Computed values

According to r2SCAN meta-GGA, In$_3$GaP$_2$As$_2$ (space group P$\bar{4}$m2, no. 115) has an average volume per atom of 26 Å³/atom. Measurements on HfSi (Pnma) find a volume of 16.97 Å³/atom (diffraction). At the PET-OMat-S (machine-learned potential) level, HfSi (space group Cmmm) (remark: doubtful: it relaxed to a cell whose proportions differ from the given one's by over 8%) shows an average volume per atom of 18 Å³/atom.